Comparing methods with experiment: volume

H2SO4 (C2/c). Experiment gives 11.15 Å³/atom (diffraction). Calculations give 9.702 Å³/atom with LDA, 10.97 Å³/atom with HSE06+D3(BJ), 11.11 Å³/atom with r²SCAN, 10.37 Å³/atom with r2SCAN+rVV10 and 10.65 Å³/atom with PET-OMAD-S+D3(BJ) (machine-learned potential).

C14 TiCr2 (P63/mmc). Measurements give 14.05 Å³/atom (diffraction). Calculations give 12.98 Å³/atom with HSE06, 12.61 Å³/atom with LDA, 13.44 Å³/atom with PBE, 13.66 Å³/atom with PBE0 and 12.99 Å³/atom with PBEsol.

CoF3 (R-3c). In the lab it is 12.09 Å³/atom (diffraction). Calculations give 12.01 Å³/atom with r²SCAN, 12.99 Å³/atom with HSE06, 13.38 Å³/atom with MACE-MPA-0 (machine-learned potential), 12.24 Å³/atom with PBE and 12.48 Å³/atom with PET-OMat-S (machine-learned potential).

alpha2-Ti3Al. In the lab it is 16.72 Å³/atom (300 K, diffraction). Calculations give 15.59 Å³/atom with LDA, 16.13 Å³/atom with PBEsol, 16.67 Å³/atom with PBE, 16.61 Å³/atom with SevenNet-0 (machine-learned potential) and 16.56 Å³/atom with r²SCAN.

Tb4Sb3 (I-43d). In the lab it is 27.44 Å³/atom (diffraction). Calculations give 27.94 Å³/atom with r²SCAN and 27.46 Å³/atom with r2SCAN+rVV10.

GaTa4Te4Se4 (F-43m). Measurements give 24.51 Å³/atom (295 K, diffraction). Calculations give 25.34 Å³/atom with r²SCAN, 24.48 Å³/atom with PBEsol, 24.88 Å³/atom with r2SCAN+rVV10, 25.71 Å³/atom with PBE and 25.75 Å³/atom with MACE-MPA-0 (machine-learned potential).

TlSb3S5 (P21/c). In the lab it is 25.59 Å³/atom (diffraction). Calculations give 25.78 Å³/atom with r2SCAN+rVV10.

CuC6H8O4·2H2O (P-1). In the lab it is 8.52 Å³/atom (293 K, diffraction). Calculations give 7.89 Å³/atom with r2SCAN+rVV10.